Calculated properties

Formula; Symmetry; System; Theory; Mean atomic volume [Å³ per atom]; experiment
wurtzite gallium nitride; P6₃mc; -; DFT-PBEsol; 11; volume 11.52 Å³/atom (diffraction)
trigonal ordered Cd₀.₂₅Zn₀.₇₅S; P3m1; uniaxial strain ∥ [11̄00]: -2.4%; PET-OMat-S (machine-learned potential); 21; -